DFT results

Se5Sn in No. 12; r2SCAN+rVV10; Pugh's ductility index (B/G) 1.81; longitudinal speed of sound 3.20 km/s; speed of sound (transverse waves) 1.80 km/s; average elastic wave velocity vm 2.00 km/s; Debye temp. 203 K; minimum lattice thermal conductivity κ_min 0.44 W/mK
FeMnNb in No. 74; DFT (r2SCAN) (remark: metallic, and in good metals electrons carry most of the heat); Pugh's ductility index (B/G) 1.55; longitudinal speed of sound 5.79 km/s; speed of sound (transverse waves) 3.41 km/s; average elastic wave velocity vm 3.78 km/s; Debye temp. 469 K; minimum lattice thermal conductivity κ_min 1.2 W/mK
Cr2Si6Ta in No. 21; DFT (r2SCAN) (remark: metallic, and in good metals electrons carry most of the heat); Pugh's ductility index (B/G) 1.20; longitudinal speed of sound 7.78 km/s; speed of sound (transverse waves) 4.89 km/s; average elastic wave velocity vm 5.39 km/s; Debye temp. 687 K; minimum lattice thermal conductivity κ_min 1.8 W/mK
Ca2CuLiN2 in No. 136; DFT (r2SCAN); Pugh's ductility index (B/G) 1.82; longitudinal speed of sound 6.63 km/s; speed of sound (transverse waves) 3.74 km/s; average elastic wave velocity vm 4.16 km/s; Debye temp. 499 K; minimum lattice thermal conductivity κ_min 1.3 W/mK
ZnNiFeF6 in P42nm; r2SCAN+U; Pugh's ductility index (B/G) 3.09; longitudinal speed of sound 6.03 km/s; speed of sound (transverse waves) 2.87 km/s; average elastic wave velocity vm 3.23 km/s; Debye temp. 424 K; minimum lattice thermal conductivity κ_min 1.3 W/mK
calcium metaniobate in No. 60; DFT (r2SCAN); Pugh's ductility index (B/G) 1.97; longitudinal speed of sound 6.19 km/s; speed of sound (transverse waves) 3.41 km/s; average elastic wave velocity vm 3.80 km/s; Debye temp. 486 K; minimum lattice thermal conductivity κ_min 1.3 W/mK
B4MgMo in No. 191; DFT (r2SCAN) (remark: metallic, and in good metals electrons carry most of the heat); Pugh's ductility index (B/G) 1.12; longitudinal speed of sound 9.68 km/s; speed of sound (transverse waves) 6.18 km/s; average elastic wave velocity vm 6.79 km/s; Debye temp. 970 K; minimum lattice thermal conductivity κ_min 2.8 W/mK
α-eucryptite (LiAlSiO4) in R3; DFT (r2SCAN); Pugh's ductility index (B/G) 1.95; longitudinal speed of sound 7.90 km/s; speed of sound (transverse waves) 4.36 km/s; average elastic wave velocity vm 4.86 km/s; Debye temp. 646 K; minimum lattice thermal conductivity κ_min 1.8 W/mK
As2NaNiRb in No. 63; DFT (r2SCAN); Pugh's ductility index (B/G) 1.56; longitudinal speed of sound 3.49 km/s; speed of sound (transverse waves) 2.05 km/s; average elastic wave velocity vm 2.27 km/s; Debye temp. 234 K; minimum lattice thermal conductivity κ_min 0.51 W/mK
Ca2O6TiZr in No. 14; DFT (r2SCAN); Pugh's ductility index (B/G) 1.75; longitudinal speed of sound 8.43 km/s; speed of sound (transverse waves) 4.80 km/s; average elastic wave velocity vm 5.33 km/s; Debye temp. 693 K; minimum lattice thermal conductivity κ_min 1.9 W/mK
Mo6V5W in No. 71; DFT (r2SCAN) (remark: metallic, and in good metals electrons carry most of the heat); Pugh's ductility index (B/G) 2.91; longitudinal speed of sound 6.13 km/s; speed of sound (transverse waves) 2.98 km/s; average elastic wave velocity vm 3.34 km/s; Debye temp. 408 K; minimum lattice thermal conductivity κ_min 1.1 W/mK
Mo3Ni2N in P4132; DFT (r2SCAN) (remark: metallic, and in good metals electrons carry most of the heat); Pugh's ductility index (B/G) 1.94; longitudinal speed of sound 7.18 km/s; speed of sound (transverse waves) 3.97 km/s; average elastic wave velocity vm 4.43 km/s; Debye temp. 575 K; minimum lattice thermal conductivity κ_min 1.6 W/mK
SrAlGe in P-6m2; DFT (r2SCAN) (remark: metallic, and in good metals electrons carry most of the heat); Pugh's ductility index (B/G) 1.33; longitudinal speed of sound 5.05 km/s; speed of sound (transverse waves) 3.10 km/s; average elastic wave velocity vm 3.42 km/s; Debye temp. 346 K; minimum lattice thermal conductivity κ_min 0.72 W/mK [experiment: Debye temperature 215 K (polycrystal, calorimetric, T^3 term of normal-state low-temperature heat capacity)]
Pt4Ge3Si in Pm; DFT (r2SCAN) (remark: metallic, and in good metals electrons carry most of the heat); Pugh's ductility index (B/G) 2.57; longitudinal speed of sound 4.33 km/s; speed of sound (transverse waves) 2.19 km/s; average elastic wave velocity vm 2.46 km/s; Debye temp. 290 K; minimum lattice thermal conductivity κ_min 0.76 W/mK
gadolinium hafnate in No. 227; DFT (r2SCAN); Pugh's ductility index (B/G) 1.80; longitudinal speed of sound 5.97 km/s; speed of sound (transverse waves) 3.38 km/s; average elastic wave velocity vm 3.75 km/s; Debye temp. 472 K; minimum lattice thermal conductivity κ_min 1.3 W/mK
Ti4InC2Sb in P-6m2; DFT (r2SCAN) (remark: metallic, and in good metals electrons carry most of the heat); Pugh's ductility index (B/G) 1.56; longitudinal speed of sound 6.45 km/s; speed of sound (transverse waves) 3.79 km/s; average elastic wave velocity vm 4.20 km/s; Debye temp. 507 K; minimum lattice thermal conductivity κ_min 1.3 W/mK
ReBe2 in P63/mmc; DFT (r2SCAN) (remark: metallic, and in good metals electrons carry most of the heat); Pugh's ductility index (B/G) 1.34; longitudinal speed of sound 6.62 km/s; speed of sound (transverse waves) 4.05 km/s; average elastic wave velocity vm 4.47 km/s; Debye temp. 624 K; minimum lattice thermal conductivity κ_min 1.8 W/mK
CuIn2La6 in No. 189; DFT (r2SCAN) (remark: metallic, and in good metals electrons carry most of the heat); Pugh's ductility index (B/G) 2.11; longitudinal speed of sound 3.00 km/s; speed of sound (transverse waves) 1.61 km/s; average elastic wave velocity vm 1.80 km/s; Debye temp. 169 K; minimum lattice thermal conductivity κ_min 0.34 W/mK
Sr2ScAg3Sn4 in P-4m2; DFT (r2SCAN) (remark: metallic, and in good metals electrons carry most of the heat); Pugh's ductility index (B/G) 2.43; longitudinal speed of sound 3.69 km/s; speed of sound (transverse waves) 1.90 km/s; average elastic wave velocity vm 2.13 km/s; Debye temp. 213 K; minimum lattice thermal conductivity κ_min 0.47 W/mK
Pt2STe3Y6 in No. 12; r2SCAN+rVV10 (remark: metallic, and in good metals electrons carry most of the heat); Pugh's ductility index (B/G) 2.11; longitudinal speed of sound 4.08 km/s; speed of sound (transverse waves) 2.20 km/s; average elastic wave velocity vm 2.45 km/s; Debye temp. 245 K; minimum lattice thermal conductivity κ_min 0.53 W/mK
NbTi4Zn3 in No. 47; DFT (r2SCAN) (remark: metallic, and in good metals electrons carry most of the heat); Pugh's ductility index (B/G) 2.26; longitudinal speed of sound 5.53 km/s; speed of sound (transverse waves) 2.91 km/s; average elastic wave velocity vm 3.26 km/s; Debye temp. 386 K; minimum lattice thermal conductivity κ_min 1.0 W/mK
GePt2V in No. 51; DFT (r2SCAN) (remark: metallic, and in good metals electrons carry most of the heat); Pugh's ductility index (B/G) 2.44; longitudinal speed of sound 4.51 km/s; speed of sound (transverse waves) 2.32 km/s; average elastic wave velocity vm 2.60 km/s; Debye temp. 311 K; minimum lattice thermal conductivity κ_min 0.82 W/mK
C12H12BF2N3O in P-1; r2SCAN+rVV10; Pugh's ductility index (B/G) 2.27; longitudinal speed of sound 3.76 km/s; speed of sound (transverse waves) 1.98 km/s; average elastic wave velocity vm 2.21 km/s; Debye temp. 317 K; minimum lattice thermal conductivity κ_min 0.99 W/mK
AlMg3Zn2 in No. 227; DFT (r2SCAN) (remark: metallic, and in good metals electrons carry most of the heat); Pugh's ductility index (B/G) 1.70; longitudinal speed of sound 5.54 km/s; speed of sound (transverse waves) 3.18 km/s; average elastic wave velocity vm 3.53 km/s; Debye temp. 400 K; minimum lattice thermal conductivity κ_min 0.96 W/mK
SbSe2SnTe in No. 11; r2SCAN+rVV10 (remark: metallic, and in good metals electrons carry most of the heat); Pugh's ductility index (B/G) 2.56; longitudinal speed of sound 2.58 km/s; speed of sound (transverse waves) 1.31 km/s; average elastic wave velocity vm 1.46 km/s; Debye temp. 139 K; minimum lattice thermal conductivity κ_min 0.29 W/mK
GdNi4Si in Cmmm; DFT (r2SCAN) (remark: metallic, and in good metals electrons carry most of the heat); Pugh's ductility index (B/G) 2.22; longitudinal speed of sound 5.54 km/s; speed of sound (transverse waves) 2.94 km/s; average elastic wave velocity vm 3.29 km/s; Debye temp. 412 K; minimum lattice thermal conductivity κ_min 1.1 W/mK
AuCu6Pt in No. 123; DFT (r2SCAN) (remark: metallic, and in good metals electrons carry most of the heat); Pugh's ductility index (B/G) 2.73; longitudinal speed of sound 4.56 km/s; speed of sound (transverse waves) 2.26 km/s; average elastic wave velocity vm 2.54 km/s; Debye temp. 324 K; minimum lattice thermal conductivity κ_min 0.93 W/mK
Sr2OsO5 in Pnma; DFT (r2SCAN); Pugh's ductility index (B/G) 1.69; longitudinal speed of sound 5.11 km/s; speed of sound (transverse waves) 2.94 km/s; average elastic wave velocity vm 3.26 km/s; Debye temp. 408 K; minimum lattice thermal conductivity κ_min 1.1 W/mK
ZrIrPdGa in I-4m2; DFT (r2SCAN) (remark: metallic, and in good metals electrons carry most of the heat); Pugh's ductility index (B/G) 3.47; longitudinal speed of sound 4.74 km/s; speed of sound (transverse waves) 2.16 km/s; average elastic wave velocity vm 2.44 km/s; Debye temp. 288 K; minimum lattice thermal conductivity κ_min 0.79 W/mK
O6SnSr2Zr in No. 14; DFT (r2SCAN); Pugh's ductility index (B/G) 1.84; longitudinal speed of sound 6.91 km/s; speed of sound (transverse waves) 3.88 km/s; average elastic wave velocity vm 4.32 km/s; Debye temp. 539 K; minimum lattice thermal conductivity κ_min 1.4 W/mK
Ag2Mg6Ni in No. 189; DFT (r2SCAN) (remark: metallic, and in good metals electrons carry most of the heat); Pugh's ductility index (B/G) 2.36; longitudinal speed of sound 4.69 km/s; speed of sound (transverse waves) 2.44 km/s; average elastic wave velocity vm 2.73 km/s; Debye temp. 307 K; minimum lattice thermal conductivity κ_min 0.76 W/mK
LaO6Y3 in No. 206; DFT (r2SCAN); Pugh's ductility index (B/G) 2.42; longitudinal speed of sound 6.47 km/s; speed of sound (transverse waves) 3.34 km/s; average elastic wave velocity vm 3.74 km/s; Debye temp. 444 K; minimum lattice thermal conductivity κ_min 1.2 W/mK